Computed values

At the PBEsol level, L12 Pd3V (+1% isotropic strain within the (001) plane) shows a volume of 14.3 Å³ per atom. Experimentally, unstrained Pd3V (I4/mmm) has a volume of 14.34 Å³/atom (diffraction).
According to HSE06, tetragonal MgPt9Zr2 (P4/mmm) has a volume of 15.8 Å³ per atom.
At the PBEsol level, orthorhombic ordered Ba0.5Ca0.5TiO3 (Pmm2) (+1.2% isotropic strain within the (100) plane) shows a volume of 12.3 Å³ per atom.
At the HSE06+D3 level, rhombohedral HfPtSe6Sn (R3) (P = 2 GPa) shows a volume of 23.3 Å³ per atom.
According to PBEsol, tetragonal Ag8Ta (I4/mmm) (+1.6% isotropic strain within the (001) plane) has a volume of 16.8 Å³ per atom.
According to r2SCAN, tetragonal Au5SrZn (I-4m2) (P = 5 GPa) has a volume of 18.9 Å³ per atom.
At the PBEsol level, Sr2Pd4As3 (I-4m2) shows a volume of 20.3 Å³ per atom.
At the PBEsol level, trigonal Al2CuHf2Ni3 (P3m1) (P = 6 GPa) shows a volume of 13.7 Å³ per atom.
According to HSE06, fluorite AmO2 has a volume of 12.9 Å³ per atom. Experiment gives it a volume of 12.95 Å³/atom (diffraction).
At the HSE06 level, GaAl3P2Sb2 (Cm) (+3% biaxial strain in the (001) plane) shows a volume of 25.5 Å³ per atom.
According to GAM, tetragonal Ag4O5W (I4/m) has a volume of 15.6 Å³ per atom.
At the MACE-MPA-0 (machine-learned potential) level, TaNbRuCo3 (R3m) shows a volume of 13.5 Å³ per atom.